First-principles data

DFT (r2SCAN) gives trigonal ordered ScTe0.5Se0.5 (P3m1, No. 156) (-2.25% uniaxial strain along [1-100]) a calculated bandgap of 0.00 eV.
SevenNet-l3i5 (machine-learned potential) predicts that orthorhombic Zr3GeO8 (Immm, No. 71) has a B0 of 193 GPa.
PET-OMAD-S (machine-learned potential) gives ZrSi2 (Fddd) an average volume per atom of 16.2 Å3/atom. Measurements on ZrSi2 (Cmcm) find a volume of 16.79 Å³/atom (diffraction).
DFT-LDA predicts that monoclinic TiPt2PdSi4 (Pm, No. 6) (-4.5% biaxial strain in the (001) plane, other dimensions held) has a DOS within ~0.2 eV of EF of 0.546 states/eV per atom, an energy relative to the unstrained structure of 83.80 meV atom⁻¹ and an avg. in-plane stress (+ = tension) of -22.58 GPa.
DFT (PBE) predicts that monoclinic ZrSi2O6 (C2, No. 5) has an a-axis length of 9.982 Å, a lattice constant b of 5.003 Å, a unit cell dimension c of 5.898 Å, a mass density of 2.746 g/cm^3, a mean nearest-neighbour distance of 1.669 Å and a β (conventional cell) of 91.84 °.
PBEsol0 gives tetragonal In5P2As2Sb (I-4m2, No. 119) a calculated lowest direct bandgap of 0.966 eV.
WC predicts that tetragonal BaCa2PAs (P4mm, No. 99) has a calculated bandgap of 1.55 eV.
GLLB-SC gives trigonal PbCdS2 (P3m1, No. 156) (at 4.5 GPa) a calculated bandgap of 2.11 eV.
DFT (PBE) gives orthorhombic LiGaAsCl (I2_12_12_1, No. 24) a mass density of 3.289 g/cm^3, a mean nearest-neighbour distance of 2.411 Å, an a-axis length of 5.952 Å, a lattice constant b of 5.992 Å and a unit cell dimension c of 10.59 Å.
DFT (PBE) gives In2GaAlSe6 (R3) an average volume per atom of 24.1 Å3/atom.
HSE06@PBE gives tetragonal zirconium dioxide a calculated lowest direct bandgap of 6.155 eV. Experimentally, ZrO2 (tetragonal, P42/nmc) has a smallest direct gap of 5.87 eV (film, nanostructure, 5 nm layers in Al2O3 nanolaminate, Al2O3 absorption subtracted, optical transmission and reflection).
DFT (PBE) predicts that TaWMo2Se8 (Pmm2) (remark: doubtful) has a DOS within ~0.4 eV of EF of 0.273 states/eV per atom.
WC+SOC predicts that cubic Li2AgBi (Fm-3m, No. 225) has a DOS within ~0.2 eV of EF of 0.280 states/eV per atom and an avg. Fermi velocity vF of 7.503 10⁵ m/s.
DFT (PBEsol) predicts that an atomically thin sheet of ordered W0.5Mo0.5S2 has a CBM effective mass of 0.42 m₀.
PBE+U predicts that monoclinic Cd2CrP2O9 (Cc, No. 9) has a formation energy from the elements of -2.19 eV per atom.
SCAN gives HfMoN2 (P63/mmc) (at 4 GPa) a calculated bandgap of 0.00 eV.
DFT (PBE) gives an atomically thin sheet of Hf3Se5Te (-1.6% uniaxial strain along a shortest lattice vector) a mean nearest-neighbour distance of 2.694 Å, a vertical distance between the top and bottom atoms of 3.433 Å, a min. Se–1NN distance of 2.666 Å, a maximum first-shell Se–neighbour separation r_max of 2.686 Å and an in-plane strain perpendicular to the loading direction of 0.336 %.
DFT (PBEsol) gives orthorhombic Ti3MoN2 (Imm2, No. 44) (-1.5% uniaxial strain along [010]) an average volume per atom of 12.1 Å3/atom.
PBE+D3(BJ) predicts that rhombohedral SnZnSeTe (R3m, No. 160) has an a-axis length of 4.185 Å, a unit cell dimension c of 23.60 Å, a mass density of 5.437 g/cm^3 and a mean nearest-neighbour distance of 2.651 Å.
DFT (PBEsol) predicts that orthorhombic AuAlSn2O6 (Pmm2, No. 25) (at 5 GPa) has an average volume per atom of 12.3 Å3/atom.
BLYP gives orthorhombic Hf3SiO8 (Pmm2, No. 25) (remark: doubtful) a hole effective mass mh* harmonically averaged over directions of 1.374 m₀.
DFT-LDA gives TiTaNbCo9 (P4mm) a DOS within ~0.4 eV of EF of 1.224 states/eV per atom.
DFT (r2SCAN) predicts that rhombohedral MnZrO3 (R3c, No. 161) has a maximum local spin moment of 4.500 μB.
SCAN gives cubic CoMoRuAu (F-43m, No. 216) (at 2 GPa) (remark: doubtful) a net spin moment of 0.52 μB per atom.